First-principles data

| Crystal | Space group | Case | Theory | Remark | Result | measured |
|---|---|---|---|---|---|---|
| monoclinic Cd$_5$S$_2$Se$_3$ | C2 | - | DFT-HSE06 | - | volume per atom 27.5 A^3/atom | - |
| cubic MnRhNiGa | F$\bar{4}$3m | neutral rhodium vacancy defect (VRh), 32-site supercell, all Δμ = 0 relative to the elemental phases | DFT-PBEsol | - | formation enthalpy 1.01 eV | - |
| (100) tetragonal MgAg$_2$GeO$_4$ surface | I$\bar{4}$ | film thickness 10.0 Å | DFT-PBEsol | - | γ$_{surf}$ 0.86 J m⁻² | - |
| monoclinic Cu$_2$HfSe$_3$ | P2$_1$/m | - | PET-MAD-S 1.6 (machine-learned potential) | - | bulk elastic modulus 42 GPa | - |
| tetragonal ScRh$_2$Ni | P4/mmm | - | HISS | - | density of states within about 0.4 eV of the Fermi energy 0.637 states/eV per atom | - |
| RbMgIrCl6 | P312 | (11-20) surface, 6.3 Å film | DFT-PBEsol | - | γ$_{surf}$ 0.38 J m⁻² | - |
| hexagonal Ti$_5$Pt$_3$ | P6$_3$/mcm | neutral platinum antisite on the titanium site (PtTi) (15-fold site), titanium-rich, 32 atoms/cell | PET-OMAD-S (machine-learned potential) | - | formation enthalpy 2.01 eV | - |
| orthorhombic TaVWMo | Cmmm | - | TM | - | density of states within about 0.4 eV of the Fermi energy 0.827 states/eV per atom | - |
| KSnH | P21/m | (010) surface, 11.4 Å film | DFT-r2SCAN | - | electron affinity (EA) 2.60 eV | - |
| trigonal Ti$_2$TaMo$_3$ | P3m1 | - | EAM (force field) | - | minimum optical phonon frequency ω$_{min}$ at the Γ point (imaginary modes negative) 129.6 cm⁻¹ | - |
| stannite copper zinc germanium sulfide | No. 121 | - | DD-r2SCANH | - | calculated largest E$_g$ near the Fermi energy 1.710 eV; calculated gap between the highest occupied and lowest unoccupied levels 1.710 eV | band gap 2.25 eV (stannite, 300 K, direct) |
| (0001) trigonal CoNi$_2$Cu$_2$ surface | P$\bar{3}$m1 | film thickness 10.2 Å | r2SCAN+rVV10 | - | vacuum work function 4.99 eV | - |
| monoclinic WO$_3$ | P2$_1$/c | lutetium on the tungsten site (LuW) (site 2 of 2), substitution level 1/8 | DFT-r2SCAN | doubtful | energy of substitution 3.74 eV | - |
| rhombohedral BiFeO$_3$ | R3c | lithium on the iron site (LiFe), substitution level 1/8 | PBEsol+DMFT | - | largest lasting magnetic moment of any d shell in the paramagnetic regime 4.675 μB; maximum instantaneous local moment of a d shell 4.704 μB | - |
| TiPd4Au3 | I4/mmm | neutral H interstitial, 32-atom cell | DFT-r2SCAN | - | density of states within about 0.4 eV of the Fermi energy 0.465 states/eV per atom | - |
| AlN | Fm-3m | - | DFT-PBEsol | - | volume per atom 8.3 A^3/atom | AlN (P63mc): volume 10.43 Å³/atom (diffraction) |
| WCr4Ga | F-43m | Mo substituting for Cr, 1 in 16 | DFT-r2SCAN | - | density of states within about 0.4 eV of the Fermi energy 0.627 states/eV per atom | - |
| cubic CaF$_2$ | Fm$\bar{3}$m | erbium on the calcium site (ErCa), substitution level 1/8 | DFT-r2SCAN | doubtful: it includes the strain energy of another functional's geometry | energy of substitution 1.39 eV | - |
| 2H-WTe2 | P63/mmc | Pt substituting for W, 1 in 8 | SevenNet-0 (machine-learned potential) | doubtful: it includes the strain energy of another functional's geometry | energy of substitution -0.18 eV | - |
| NbTaGe2Sb2 | P4mm | - | PBEsol+DMFT | - | calculated energy band gap 0.00 eV | - |
| SrNiF$_4$ | - | (010) surface slab, about 7 Å thick, orientation given in the ordered crystal's axes, with hydrogen in place of the outermost fluorine | DFT-PBEsol | - | electron affinity (EA) 4.65 eV | - |
| cubic AlVO$_4$ | Fd$\bar{3}$m | - | PET-OMAD-S (machine-learned potential) | - | volume per atom 10.9 A^3/atom | - |
| (10$\bar{1}$1) rhombohedral Ni$_2$AuSn$_2$Sb$_2$ surface | R$\bar{3}$m | film thickness 7.3 Å | DFT-PBEsol | - | calculated energy band gap 0.00 eV | - |
| (110) B2 LiTl surface | - | film thickness 21.7 Å | DFT-HSE06 | doubtful | density of states within about 0.2 eV of the Fermi energy 0.282 states/eV per atom | - |
| (110) monoclinic Sr$_3$In$_4$Ge$_2$ surface | C2/m | film thickness 8.6 Å | DFT-r2SCAN | - | vacuum work function 3.44 eV | - |
| tetragonal Ni$_{12}$Sn$_3$Sb | P4/mmm | - | DFT-PBEsol | - | formation enthalpy -0.22 eV atom⁻¹ | - |
| (100) monoclinic CoGe$_2$ surface | C2/m | film thickness 10.8 Å | DFT-r2SCAN | - | density of states within about 0.2 eV of the Fermi energy 0.489 states/eV per atom | - |
| monoclinic K$_2$ThAu$_2$Te$_4$ | C2/m | - | PET-OMat-S (machine-learned potential) | - | bulk elastic modulus 16 GPa | - |
| Mg3ZnO4 | C2/m | Al substituting for Mg (site 3 of 3), 1 in 12 | r2SCAN+D3(BJ)-ATM | - | calculated largest E$_g$ near the Fermi energy 3.076 eV; calculated gap between the highest occupied and lowest unoccupied levels 0.000 eV | - |
| tetragonal RhPdAs | P4/nmm | - | DFT-r2SCAN | - | density of states within about 0.2 eV of the Fermi energy 0.144 states/eV per atom | - |
| In6AlAs6Sb | R3m | neutral As-on-In antisite (site 3 of 6), 42-atom cell | DFT-PBEsol | doubtful: it relaxed to a cell whose proportions differ from the given one's by over 8% | total magnetization of the cell 0.209 μB; largest local spin magnetic moment μ$_{spin}$ 0.039 μB | - |
| rhombohedral Si$_7$C$_4$Ge$_3$ | R3 | - | GFN1-xTB (tight binding) | - | bulk elastic modulus 129 GPa | - |